Within r2SCAN, YInN2 in P3m1 is found to have a calculated bandgap of 1.32 eV. Ga2Al4Sb3As3 in C2 was studied in HSE06, where its calculated bandgap equals 1.61 eV. Within HSE06, Ba2YAlO5 in P21/c is found to have a calculated bandgap of 5.37 eV. Cu2ZnSiTe2S2 in C2 was studied in an optimally tuned hybrid with spin-orbit coupling, where its calculated bandgap equals 1.82 eV. Within r2SCAN+U, AgCuRh2O4 in R-3m is found to have a calculated bandgap of 0.98 eV. Within optB86b-vdW, Y2GeTe7 in Cmmm is found to have a calculated bandgap of 0.00 eV. Within HSE06, Ca2In2O5 in Pnma is found to have a calculated bandgap of 2.68 eV. Within r2SCAN, TlBa2Sr2V3O12 in P21/m is found to have a calculated bandgap of 3.60 eV. MoO3-II in P21/m was studied in HSE06, where its calculated bandgap equals 3.04 eV. In experiments on MoO3 (orthorhombic, Pnma), the band gap is 3.03 eV (powder, UV-vis diffuse reflectance). Within HSE06 with spin-orbit coupling, TlBi3Te2I6 in R-3m is found to have a calculated bandgap of 0.91 eV. Within r2SCAN+rVV10, GeS2 in Cmc21 is found to have a calculated bandgap of 1.64 eV. In experiments on GeS2 (phase not stated), the band gap is 3.4 eV. Ti3C2N in Immm was studied in r2SCAN, where its calculated bandgap equals 0.00 eV. LaNi2P2 in I4/mmm was studied in r2SCAN, where its calculated bandgap equals 0.00 eV. Experimentally, LaNi2P2 (I4/mmm) has a band gap of 0 eV (a metal, no gap). Hg2CdZnSe4 in I-42m was studied in HSE06, where its calculated bandgap equals 0.78 eV. Within r2SCAN, Ba2ZrTeO6 in Fm-3m is found to have a calculated bandgap of 2.43 eV. La2HfTiO7 in Ima2 was studied in r2SCAN, where its calculated bandgap equals 3.86 eV.